Calculated properties

According to PBEsol, a N-on-O substitution in BaSrMgTeO6 [F-43m] (8.33% N) (remark: doubtful) has a max. atomic spin moment ms of 0.510 Bohr magnetons.
According to rSCAN, a sheet of CdMnBr2Cl2 has a max. atomic spin moment ms of 4.418 Bohr magnetons.
According to PBE, a neutral O vacancy (site 4 of 4) in Ti3GeO8 [P2/m] (48-atom cell) (remark: doubtful) has a max. atomic spin moment ms of 0.202 Bohr magnetons.
According to r2SCAN+D3(BJ)-ATM, CuV2O6 [P-1] has a max. atomic spin moment ms of 0.649 Bohr magnetons. As measured, CuV2O6 (P-1) has an ordered moment of 0.7 μB (triclinic, for Cu, 0 K, powder neutron diffraction with NMR extrapolation).